* B1 lithium chloride, +4.5% (110) biaxial strain: PBEsol cell volume per atom 17 A^3/atom; vs experiment: unstrained LiCl (Fm-3m): volume = 17.00 Å³/atom (diffraction)